First-principles data

formula  space group  functional  bulk elastic modulus [GPa]  lab value
Ba1 O6 Sn1 Sr1 Zr1  F-43m  DFT-PBE  143  -
Ca1 Mg7 Si4  P-43m  DFT-PBE  51  -
antiferrodistortive strontium titanate  -  DFT (r2SCAN)  186  SrTiO3 (Pm-3m): bulk modulus 176 GPa
Al3 As3 Ga2 P2  Imm2  PET-OMAD-S+D3(BJ) (machine-learned potential)  77  -
Cu3Au-type PdAu3  -  PET-OMat-S (machine-learned potential)  143  -
diamond cubic silicon  -  DFT-PBE  89  bulk modulus 99 GPa (diamond)
Hg3 Se1 Te4 Zn2  R3m  MACE-MPA-0 (machine-learned potential)  39  -
Al4 As3 Sb1  P-43m  DFT (LDA)  69  -
C1 Ge4 Si6 Sn1  Cm  GFN1-xTB (tight binding)  85  -
Ag1 Na1 Sc2 Se4  P4/mmm  PET-MAD-S 1.6 (machine-learned potential)  81  -
Al1 As3 Ga3 In2 Sb3  Cm  MACE-MPA-0+D3(BJ) (machine-learned potential)  56  -
N4 Pb1 Si2  Pm  PET-MAD-S 1.6 (machine-learned potential)  151  -
Ag2 As2 S3 Se3  Cm  PET-OMat-S (machine-learned potential)  17  -
Cd2STe  Pmn21  DFT (r2SCAN)  49  -
Br1 Cl4 I1 Li6  Cmmm  DFT-PBEsol  31  -
Mo1 O5 Sn1  Pmc2_1  DFT-PBEsol  20  -
Au8 Bi1 In3 Pd4  I4/mmm  PET-MAD-S 1.6 (machine-learned potential)  115  -
C5 Nb4 P3 Ta4  Cm  PET-OMat-S (machine-learned potential)  208  -
Ag1 Al5  C2/m  MACE-MPA-0 (machine-learned potential)  82  -
Al3 Ga1 In2 P6  P31m  PET-MAD-S 1.6 (machine-learned potential)  75  -
Fe4 Ni1  C2/m  MACE-MPA-0 (machine-learned potential)  182  Fe0.8Ni0.2 (alloy, ε (hcp), P63/mmc): bulk modulus 171.8 GPa (high-pressure phase, extrapolated to zero pressure, diamond-anvil XRD)
Zr3SiC4  P63mc  PET-OMat-S (machine-learned potential)  162  -
Cd1 Hg1 Mg2 Te4  Cm  DFT-PBE  34  -
W3MoB8  P3m1  PET-OMat-S (machine-learned potential)  325  -
Al1 Ga3 In2 O12 Y2  R3  SevenNet-l3i5+D3(BJ) (machine-learned potential)  172  -
C6 Si5 Sn1  Pm  GFN1-xTB (tight binding)  197  -
beta-Sn3N4  P63/m  PET-MAD-S 1.6+D3(BJ) (machine-learned potential)  118  Sn3N4 (γ, spinel, Fd-3m): bulk modulus 149 GPa (equation of state)
Al1 Mo2 N6 W3  Cm  PET-OMat-S (machine-learned potential)  329  -
Cd2In3GaS8  C2  PET-MAD-S 1.6 (machine-learned potential)  35  -
Al3 In3 N8 Y2  Cmm2  PET-OMAD-S (machine-learned potential)  145  -
zircon-type yttrium arsenate  -  SevenNet-l3i5 (machine-learned potential)  124  bulk modulus 142 GPa (zircon, powder, 300 K, high-pressure XRD)
BaSrTiNbO6  Pmmm  MACE-MPA-0 (machine-learned potential)  162  -